Computed values

With PET-OMat-S (machine-learned potential), we obtain for Sr2MoMnO6 (space group P4/mmm, No. 123) an average volume per atom of 13 Å3/atom. Experimentally, Sr2MoMnO6 (P21/c) has a volume of 12.81 Å³/atom (diffraction).
Calculations on GeSi2O6 (space group C222, No. 21) (-1% [100] uniaxial strain) with rigid-ion Morse (force field) yield an average volume per atom of 15 Å3/atom.
Calculations on alpha-quartz SiO2 (space group P3121) with non-SCC DFTB (tight binding) yield an average volume per atom of 12 Å3/atom. In the lab, it shows a volume of 12.58 Å³/atom (298 K, diffraction).
With r²SCAN, we obtain for Hf2Ti3N5 (space group C2/m, No. 12) (-1% (001) biaxial strain) an average volume per atom of 10 Å3/atom.
Calculations on Au5PdSn6 (space group P-3m1) with SevenNet-0 (machine-learned potential) yield an average volume per atom of 23 Å3/atom.
With r²SCAN, we obtain for TiCu2Al (space group P4/mmm, No. 123) an average volume per atom of 14 Å3/atom. In experiments on TiCu2Al (Fm-3m), the volume is 13.66 Å³/atom (diffraction).
Calculations on CsRbSn2I6 (space group P4/mmm, No. 123) with PBE+D3(BJ) yield an average volume per atom of 48 Å3/atom.
With rev-vdW-DF2, we obtain for α-manganese monosulfide (-1.2% (001) biaxial strain) (remark: not the ground state) an average volume per atom of 16 Å3/atom. When unstrained MnS (Fm-3m) is measured, the volume is 17.82 Å³/atom (diffraction).